Computed values

Within rSCAN, zinc-blende LiI (F-43m) is found to have an atomic volume of 33.2 Å³ per atom. As measured, LiI (Fm-3m) has a volume of 27.00 Å³/atom (diffraction).
tetragonal Sr2Ba2As2O (#139) was studied in PBEsol, where its ΘD (elastic) equals 261.0 K.
Lu3TaO7 (C2221) was studied in PBEsol, where its calculated density equals 9.782 g/cm3, its mean nearest-neighbor separation equals 2.070 Å, its cell parameter a equals 7.413 Å, its lattice constant b equals 10.29 Å, its unit cell dimension c equals 7.281 Å and its first-shell ⟨d⟩ at the Lu site equals 2.346 Å.
monoclinic FeMnCa4N4 (#8) was studied in r2SCAN (remark: not the ground state; doubtful), where its E_f equals -0.88 eV per atom.
trigonal CdNa2Te2 (#156) was studied in PET-OMAD-S (machine-learned potential), where its elastic constant C44 equals 10.07 GPa, its Poisson's ratio (Voigt–Reuss–Hill average) equals 0.299, its longitudinal sound velocity vl (polycrystalline) equals 2.849 km s⁻¹, its S-wave velocity of the polycrystalline material equals 1.526 km s⁻¹ and its ΘD (elastic) equals 163.3 K.
triclinic PbSnBeMgP2As2 (#1) was studied in HISS+SOC, where its atomic volume equals 23.6 Å³ per atom.
Ca3La3Rh3PdPt2 (C2) was studied in r2SCAN, where its E_f equals -0.82 eV per atom.
Within r2SCAN, rhombohedral ordered Hg0.2Zn0.8S0.6Se0.4 (#160) is found to have a harmonic mean of the directional hole effective masses of 0.371 m_e.
Within HSE06, orthorhombic ordered Ta2W0.5Mo0.5Ru (#38) is found to have a computed band-gap energy of 0.00 eV.
Within DD-r²SCANH, monoclinic Ge4F4I3Br (#8) is found to have a computed lowest direct bandgap of 4.094 eV.
hexagonal AlAuTi (#187) was studied in HSE06 (remark: doubtful: it includes the strain energy of another functional's geometry), where its E_f equals -0.47 eV per atom.
Within r²SCAN+D3(BJ), tetragonal TaCs2OCl5 (#107) is found to have an atomic volume of 29.3 Å³ per atom.
trigonal Sn2HfO6 (#162) (-1.2% strain applied along the [0001] axis) was studied in N12, where its static dielectric constant ε0 equals 16.8.
BeHgMg2Te4 (R3m) was studied in sX-LDA, where its computed band-gap energy equals 1.38 eV.
Ca4Cl5F3 (Pm) was studied in r²SCAN+D3(BJ)-ATM (remark: doubtful: it includes the strain energy of another functional's geometry), where its E_f equals -3.29 eV per atom.
hexagonal AuYGe (#186) was studied in r2SCAN, where its density of states within about 0.2 eV of the Fermi energy equals 0.342 states/eV per atom.
Within HSEsol, cubic GaRhFeZr (#216) (biaxial ε∥ = -0.75%, (001) plane) is found to have an atomic volume of 14.0 Å³ per atom.
Within WC, Sr4BrCl7 (Pm) (remark: doubtful: it includes the strain energy of another functional's geometry) is found to have an E_f of -2.52 eV per atom.
Within PET-OMat-S (machine-learned potential), tetragonal CrW5 (#123) is found to have an elastic constant C44 of 118.2 GPa, a Poisson's ratio (Voigt–Reuss–Hill average) of 0.302, a longitudinal sound velocity vl (polycrystalline) of 5.105 km s⁻¹, a S-wave velocity of the polycrystalline material of 2.716 km s⁻¹ and a ΘD (elastic) of 362.7 K.
Mg3SSe2 (Immm) was studied in r2SCAN, where its E_f equals -1.52 eV per atom.
Within PBEsol, tetragonal Al4Ru2Ti5Sc (#107) is found to have an E_f of -0.44 eV per atom.
orthorhombic PtHf2Si2 (#71) was studied in vdW-DF2, where its E_f equals -0.64 eV per atom.
Within SevenNet-l3i5+D3(BJ) (machine-learned potential), monoclinic AuRbCs3I2Cl (#6) is found to have an atomic volume of 48.1 Å³ per atom.
Within HSE06, monoclinic Zn2Ru3Ge (#10) is found to have a density of states within about 0.4 eV of the Fermi energy of 0.753 states/eV per atom.